Computed values

| Compound | Symmetry | System | Method | Remark | Result | observed |
|---|---|---|---|---|---|---|
| C1 Ca1 F1 K1 O3 | P-6m2 | - | HSE06 | - | lattice constant a 5.119 Å; lattice constant c 4.481 Å; density 2.583 g/cm³; mean distance to the nearest neighbour 1.773 Å | a = 5.097, c = 4.455 Å |
| Cd2 Pb2 S3 Te1 | Pm | - | HSE06 | - | lattice constant a 7.429 Å; lattice constant b 4.313 Å; lattice constant c 7.644 Å; density 5.858 g/cm³; mean distance to the nearest neighbour 2.624 Å; β of the conventional cell 92.91 ° | - |
| Al1 Pt5 Si1 | P4/mmm | - | r2SCAN | - | lattice constant a 3.905 Å; lattice constant c 6.916 Å; density 16.22 g/cm³; mean distance to the nearest neighbour 2.538 Å | - |
| C3 Cr1 Mo1 W1 | P-6 | - | r2SCAN | - | lattice constant a 4.930 Å; lattice constant c 2.767 Å; density 10.49 g/cm³; mean distance to the nearest neighbour 2.126 Å | - |
| Bi2 Ge1 Se1 Te3 | R3m | (11-20) biaxial strain, ε = +2.4% | r2SCAN+rVV10 | - | lattice constant a 4.329 Å; lattice constant c 42.60 Å; density 6.990 g/cm³; mean distance to the nearest neighbour 2.958 Å; shortest distance from Ge to its first shell of neighbours 2.824 Å; longest distance from Ge to its first shell of neighbours 3.309 Å | - |
| Cd1 Ga2 S3 Se1 | P1 | - | r2SCAN | - | lattice constant a 5.620 Å; lattice constant b 5.691 Å; lattice constant c 6.483 Å; density 4.281 g/cm³; mean distance to the nearest neighbour 2.341 Å | - |
| Nb1 V4 | R-3m | at 12 GPa | r2SCAN | - | lattice constant a 4.214 Å; lattice constant c 13.10 Å; density 7.334 g/cm³; mean distance to the nearest neighbour 2.541 Å; mean distance from the Nb site to its 8 nearest neighbours 2.614 Å | - |
| Ba1 Ge1 Ir1 O6 | P312 | - | r2SCAN | not the ground state | lattice constant a 5.111 Å; lattice constant c 5.805 Å; density 6.300 g/cm³; mean distance to the nearest neighbour 1.993 Å | - |
| CdZnSe2 | R3m | -1% biaxial strain in the (0001) plane | r2SCAN | - | lattice constant a 4.117 Å; lattice constant c 20.76 Å; density 5.487 g/cm³; mean distance to the nearest neighbour 2.497 Å; shortest distance from Se to its first shell of neighbours 2.440 Å; longest distance from Se to its first shell of neighbours 2.641 Å | - |
| Ag2 Cd1 Te4 V1 | I-42m | - | r2SCAN | - | lattice constant a 6.341 Å; lattice constant c 12.69 Å; density 5.791 g/cm³; mean distance to the nearest neighbour 2.669 Å; shortest distance from V to its first shell of neighbours 2.589 Å; longest distance from V to its first shell of neighbours 2.589 Å | - |
| MgCd2Zn4O7 | Cm | -1% biaxial strain in the (001) plane | HSE06 | - | lattice constant a 10.23 Å; lattice constant b 3.056 Å; lattice constant c 9.537 Å; density 6.977 g/cm³; mean distance to the nearest neighbour 2.115 Å; shortest distance from O to its first shell of neighbours 2.052 Å | - |
| Ag1 La1 Se1 Sr1 Te2 | Cmcm | - | HSE06 | - | lattice constant a 4.496 Å; lattice constant b 14.66 Å; lattice constant c 11.23 Å; density 5.999 g/cm³; mean distance to the nearest neighbour 2.881 Å | - |
| Nb1 Ti1 Zn2 | P4/mmm | - | r2SCAN | - | lattice constant a 3.980 Å; lattice constant c 3.905 Å; density 7.288 g/cm³; mean distance to the nearest neighbour 2.788 Å; shortest distance from Ti to its first shell of neighbours 2.788 Å; longest distance from Ti to its first shell of neighbours 2.815 Å | - |
| H4 K1 Pd2 Rb3 | Amm2 | - | HSE06 | - | lattice constant a 6.077 Å; lattice constant b 6.081 Å; lattice constant c 12.77 Å; density 3.606 g/cm³; mean distance to the nearest neighbour 2.198 Å; shortest distance from Pd to its first shell of neighbours 1.690 Å | - |
| Co1 Pd1 Pt2 | P-1 | - | PBEsol | - | lattice constant a 2.713 Å; lattice constant b 4.683 Å; lattice constant c 4.675 Å; density 16.48 g/cm³; mean distance to the nearest neighbour 2.700 Å; mean distance from Pd to its 12 nearest neighbours 2.705 Å | - |
| bismuth tungstate | Aea2 | - | r2SCAN | - | lattice constant a 5.496 Å; lattice constant b 16.56 Å; lattice constant c 5.518 Å; density 9.228 g/cm³; mean distance to the nearest neighbour 1.980 Å; longest distance from O to its first shell of neighbours 2.764 Å | Bi2WO6 (Aea2): a = 5.461 Å (nanostructure, powder XRD, on the paper's own axes); Bi2WO6 (Pca21): density = 9.5 g/cm³ |
| Al4N3P | Pm | - | r2SCAN | - | lattice constant a 5.290 Å; lattice constant b 3.278 Å; lattice constant c 5.756 Å; density 3.009 g/cm³; mean distance to the nearest neighbour 1.945 Å; β of the conventional cell 90.52 ° | - |
| KTl2Br3 | Immm | - | r2SCAN | - | lattice constant a 4.699 Å; lattice constant b 6.653 Å; lattice constant c 14.18 Å; density 5.153 g/cm³; mean distance to the nearest neighbour 3.309 Å; mean distance from Tl to its 6 nearest neighbours 3.344 Å | - |
| Sc1 Sn1 Te1 | P4/nmm | - | r2SCAN | - | lattice constant a 4.091 Å; lattice constant c 9.063 Å; density 6.377 g/cm³; mean distance to the nearest neighbour 2.981 Å; shortest distance from Sc to its first shell of neighbours 3.025 Å; longest distance from Sc to its first shell of neighbours 3.255 Å | - |
| Ba1 Ni1 O4 Sr2 | C2/c | at 5 GPa | HSE06 | - | lattice constant a 11.29 Å; lattice constant b 7.536 Å; lattice constant c 6.622 Å; density 5.778 g/cm³; mean distance to the nearest neighbour 2.183 Å; shortest distance from Sr to its first shell of neighbours 2.539 Å | - |
| Ag1 F6 Ga1 Sn1 | P3 | (0001) biaxial strain, ε = +1.5% | r2SCAN | - | lattice constant a 5.676 Å; density 5.433 g/cm³; shortest distance from Ag to its first shell of neighbours 2.506 Å; strain normal to the (0001) plane -1.245 % | - |
| LiScAuAl | F-43m | - | r2SCAN | - | lattice constant a 6.401 Å; density 6.986 g/cm³; mean distance to the nearest neighbour 2.772 Å | - |
| Al1 In1 N3 Sc1 | P3m1 | (0001) biaxial strain, ε = +2% | r2SCAN | - | lattice constant a 3.192 Å; lattice constant c 7.582 Å; density 5.679 g/cm³; mean distance to the nearest neighbour 2.203 Å; shortest distance from In to its first shell of neighbours 2.295 Å; longest distance from In to its first shell of neighbours 2.333 Å | - |
| Al2 In1 N4 Sc1 | Cm | - | HSE06 | - | lattice constant a 10.09 Å; lattice constant b 3.056 Å; lattice constant c 5.349 Å; density 5.516 g/cm³; mean distance to the nearest neighbour 2.090 Å; β of the conventional cell 100.1 ° | - |